Calculated properties

Q: What does GGA-PBEsol give for SrPd₂As₂ in No. 139?
A: The volume per atom is 19.4 Å³/atom.

Q: What does PBE+D3(BJ) give for AlB₅N₆ in No. 187?
A: The volume per atom is 10.2 Å³/atom.

Task: estimate the GGA-PBE result for Ni₂PBr in No. 187.
Answer: volume per atom 15.6 Å³/atom

Q: What does PET-OMat-S (machine-learned potential) give for D0a MoNi₃?
A: The volume per atom is 11.8 Å³/atom.
As measured, it has a volume of 11.90 Å³/atom (diffraction).

Q: What does GFN1-xTB (tight binding) give for Sn2GeSi in P-4m2 (-1% biaxial strain in the (001) plane)?
A: The volume per atom is 27.7 Å³/atom.

Q: What does SevenNet-l3i5 (machine-learned potential) give for cubic spinel cobalt ferrite?
A: The volume per atom is 11.1 Å³/atom.

Task: estimate the GGA-PBEsol result for hexagonal close-packed magnesium (-2% biaxial strain in the (0001) plane).
Answer: volume per atom 21.8 Å³/atom
Measurements on unstrained Mg (P63/mmc) find a volume of 23.24 Å³/atom (diffraction).

Q: What does GGA-PBE give for Li₂FBr in No. 59?
A: The volume per atom is 14.9 Å³/atom.

Task: estimate the GGA-PBE result for Mo2S3 in P21/m (+1.2% biaxial strain in the (100) plane).
Answer: volume per atom 17.0 Å³/atom
Experiment gives unstrained Mo2S3 (P21/m) a volume of 16.48 Å³/atom (diffraction).

Task: estimate the SevenNet-0 (machine-learned potential) result for SrPbZr₂O₆ in No. 25 (at 2.5 GPa).
Answer: volume per atom 14.8 Å³/atom

Task: estimate the GGA-PBE result for TaNbO₅ in No. 11.
Answer: volume per atom 14.1 Å³/atom

Task: estimate the PET-OMAD-S (machine-learned potential) result for WMoN₂ in No. 156 (+2.4% uniaxial strain along [11-20]).
Answer: volume per atom 10.0 Å³/atom

Task: estimate the MACE-MPA-0 (machine-learned potential) result for HfCr₃N₄ in No. 221 (remark: not the ground state).
Answer: volume per atom 9.7 Å³/atom

Q: What does r2SCAN+D3(BJ) give for alpha-silver(II) fluoride (-2% uniaxial strain along [100])?
A: The volume per atom is 13.6 Å³/atom.
Experiment gives unstrained AgF2 (Pbca) a volume of 13.59 Å³/atom (diffraction).

Task: estimate the GGA-PBEsol result for NaLiTaNbO₆ in No. 146.
Answer: volume per atom 11.3 Å³/atom

Task: estimate the GGA-PBEsol result for LiMnS2 in C2/m (remark: not the ground state).
Answer: volume per atom 14.6 Å³/atom

Q: What does PBE+U give for FeNiW₂O₈ in No. 12?
A: The volume per atom is 13.3 Å³/atom.

Task: estimate the GGA-PBE result for Y₃InAlN₅ in No. 8.
Answer: volume per atom 14.1 Å³/atom

Task: estimate the GGA-PBEsol result for MnFe₂Ni₉ in No. 164 (-3% biaxial strain in the (0001) plane).
Answer: volume per atom 10.2 Å³/atom

Task: estimate the SevenNet-0+D3(BJ) (machine-learned potential) result for Mo₄Se₅Te₃ in No. 6 (-1.5% biaxial strain in the (001) plane).
Answer: volume per atom 21.6 Å³/atom

Task: estimate the SevenNet-l3i5 (machine-learned potential) result for 6H-silicon carbide (+0.5% biaxial strain in the (0001) plane).
Answer: volume per atom 10.6 Å³/atom
As measured, unstrained SiC (6-layer polytype, P63mc) has a volume of 10.36 Å³/atom (diffraction).

Task: estimate the GGA-PBEsol result for Hg₂SSe in No. 8 (+2.4% biaxial strain in the (010) plane).
Answer: volume per atom 27.7 Å³/atom

Q: What does LDA give for InTlS₂-III?
A: The volume per atom is 22.8 Å³/atom.
When it is measured, the volume is 23.43 Å³/atom (diffraction).

Task: estimate the optB88-vdW result for TaAg in No. 129.
Answer: volume per atom 18.1 Å³/atom

Task: estimate the PET-OMAD-S (machine-learned potential) result for HfTaNb4N6 in Pm (-1.2% uniaxial strain along [010]).
Answer: volume per atom 10.5 Å³/atom

Q: What does GGA-PBE give for Ir5CoAl6 in Cmmm?
A: The volume per atom is 13.4 Å³/atom.

Task: estimate the RPBE result for In₂PAs in No. 156.
Answer: volume per atom 29.3 Å³/atom

Task: estimate the PBE+D3(BJ) result for W₂Mo₂S₇Se in No. 8.
Answer: volume per atom 17.6 Å³/atom

Q: What does PBEsol+D3 give for RbO in No. 189?
A: The volume per atom is 20.1 Å³/atom.

Task: estimate the MACE-MPA-0 (machine-learned potential) result for HfMoC₂ in No. 160.
Answer: volume per atom 14.2 Å³/atom

Task: estimate the GGA-PBEsol result for HfSb in No. 221.
Answer: volume per atom 21.5 Å³/atom

Task: estimate the LDA result for Cd₂STe in No. 115 (+0.5% biaxial strain in the (110) plane).
Answer: volume per atom 27.8 Å³/atom